{"formula": "SrGaSb", "sg": "#156", "xc": "BEEF-vdW", "wavenumber of the lowest-lying optical phonon at the Brillouin zone centre (negative if imaginary) [cm^-1]": 100.0}
{"formula": "In5P3As2", "sg": "#119", "xc": "PET-OMat-S (machine-learned potential)", "wavenumber of the lowest-lying optical phonon at the Brillouin zone centre (negative if imaginary) [cm^-1]": 45.50, "lattice thermal conductivity (κxx + κyy + κzz)/3 at room temperature [W/m·K]": 28.96, "lattice contribution to the thermal conductivity normal to the c axis at room temperature [W/m·K]": 32.54, "average κL at room temperature (isotopically pure) [W/m·K]": 29.02}
{"formula": "La3ZrO", "sg": "#221", "xc": "SevenNet-l3i5 (machine-learned potential)", "longitudinal wave velocity of the polycrystalline aggregate [km s⁻¹]": 3.601, "polycrystalline transverse sound velocity [km s⁻¹]": 1.634, "Debye temperature ΘD from the average sound velocity [K]": 184.5}
{"formula": "AuCuZnAl", "sg": "#99", "xc": "LDA", "electronic density of states near the Fermi level (within about 0.2 eV) [states/eV per atom]": 0.249, "Fermi velocity averaged over the Fermi surface [10⁵ m/s]": 9.817}
{"formula": "In2MnCdF6", "sg": "#225", "xc": "HSE06", "remark": "not the ground state", "wavenumber of the lowest-lying optical phonon at the Brillouin zone centre (negative if imaginary) [cm^-1]": -61.15}
{"formula": "FrLiHgTeSe", "sg": "#20", "xc": "r²SCAN", "me* [m_e]": 0.15}
{"formula": "TiAgCu4", "sg": "F-43m", "xc": "TM", "computed energy gap [eV]": 0.00}
{"formula": "CsH2N", "sg": "P21/m", "xc": "AM05", "wavenumber of the lowest-lying optical phonon at the Brillouin zone centre (negative if imaginary) [cm^-1]": 37.82, "mean electronic dielectric constant ε∞": 2.805, "zero-frequency electronic refractive index (directional average)": 1.675}
{"formula": "Au2SnBi2", "sg": "#11", "xc": "PBEsol", "compression modulus [GPa]": 68}
{"formula": "Li3PS4", "sg": "#215", "xc": "HSE06", "mean atomic volume [Å³/atom]": 19.6}
{"formula": "Ba2HFCl2", "sg": "#115", "xc": "HSE12", "remark": "doubtful", "hole effective mass (harmonic mean over directions) [m_e]": 3.716}
{"formula": "ZnInPS", "sg": "#160", "xc": "r²SCAN", "hole effective mass (harmonic mean over directions) [m_e]": 0.252}
{"formula": "wurtzite CdSe", "case": "at 6 GPa", "xc": "PBEsol", "mean atomic volume [Å³/atom]": 25.8, "experiment": "CdSe (P63mc) at ambient pressure: volume = 28.05 Å³/atom (diffraction)"}
{"formula": "Sc2CuO4", "sg": "#130", "xc": "r²SCAN+D3(BJ)-ATM", "remark": "not the ground state", "largest single-site spin moment (m_max) [Bohr magnetons]": 0.601}
{"formula": "NbCdI4", "sg": "#12", "xc": "LDA", "ΔHf [eV per atom]": -0.81}
{"formula": "cubic CsCdCl3", "sg": "#221", "xc": "G0W0+BSE", "BSE refractive index at 589 nm": 1.849, "experiment": "CsCdCl3 (P63/mmc): refractive index = 1.75 (at 589 nm, along c, grain immersion in white light)"}
{"formula": "SrBaNBr", "sg": "#166", "xc": "TASK", "hole effective mass (harmonic mean over directions) [m_e]": 3.805}
{"formula": "NiSi2P3", "sg": "#44", "case": "uniaxial strain ε = +2% along [100]", "xc": "PBEsol", "mean atomic volume [Å³/atom]": 17.1}
{"formula": "H4PF", "sg": "#215", "xc": "r²SCAN", "mean atomic volume [Å³/atom]": 8.7}
{"formula": "Li4OBr2", "sg": "#139", "case": "uniaxial strain ε = +0.75% along [110]", "xc": "r²SCAN", "wavenumber of the lowest-lying optical phonon at the Brillouin zone centre (negative if imaginary) [cm^-1]": 86.92}
{"formula": "Ge2Si", "sg": "P-3m1", "case": "-1.5% biaxial strain in the (0001) plane", "xc": "PBEsol+SOC", "remark": "doubtful: the gap is so narrow that the bands may be crossed or inverted", "computed energy gap [eV]": 0.12}
{"formula": "Be4Se3O", "sg": "#215", "xc": "AM05", "elastic constant C44 [GPa]": 81.70, "polycrystalline Poisson's ratio ν (Hill average)": 0.220, "longitudinal wave velocity of the polycrystalline aggregate [km s⁻¹]": 6.528, "polycrystalline transverse sound velocity [km s⁻¹]": 3.911, "Debye temperature ΘD from the average sound velocity [K]": 534.7}
{"formula": "Cs3K3TeS2Se3", "sg": "#146", "xc": "PBEsol", "polycrystalline shear modulus in the Voigt-Reuss-Hill approximation [GPa]": 7.10, "VRH-averaged elastic modulus E [GPa]": 18.44, "elastic constant C11 [GPa]": 26.66, "elastic constant C12 [GPa]": 14.63, "elastic constant C13 [GPa]": 9.16, "elastic constant C33 [GPa]": 20.48}
{"formula": "TiNb3W2Al2", "sg": "#107", "xc": "PET-OMAD-S (machine-learned potential)", "mean atomic volume [Å³/atom]": 16.4}
{"formula": "In4AsPSb2", "sg": "#82", "case": "+2% [001] uniaxial strain, lateral dimensions fixed", "xc": "HSE06", "computed energy gap [eV]": 0.39}
{"formula": "AgSeO3", "sg": "#11", "case": "in the AgTeO3 lattice", "xc": "MACE-MPA-0 (machine-learned potential)", "wavenumber of the lowest-lying optical phonon at the Brillouin zone centre (negative if imaginary) [cm^-1]": -311.6}
{"formula": "AgHSe", "sg": "#39", "case": "(100)-plane biaxial strain: +3%, cell clamped out of plane", "xc": "r²SCAN+D3(BJ)", "E_strain [meV per atom]": 3.828, "mean in-plane stress (negative in compression) [GPa]": 0.923}
{"formula": "Zr3RuPt2", "sg": "#123", "xc": "PBEsol", "electronic density of states near the Fermi level (within about 0.4 eV) [states/eV per atom]": 0.781, "ω_max(Γ) of the simulation cell [cm^-1]": 222.3}
{"formula": "Cd3Hg2Zn3S8", "sg": "P3m1", "xc": "PBEsol", "remark": "without LO-TO splitting", "highest phonon wavenumber at q = 0 (without LO–TO splitting) [cm^-1]": 332}
{"formula": "In2MnZnF6", "sg": "Fm-3m", "xc": "HSE06", "ΔHf [eV per atom]": -2.25}
{"formula": "MgYAl4", "sg": "Immm", "xc": "HSEsol+SOC", "computed energy gap [eV]": 0.00}
{"formula": "ZnY2O4", "sg": "#227", "xc": "DD-RSH-CAM+SOC", "computed minimum direct band gap [eV]": 5.840}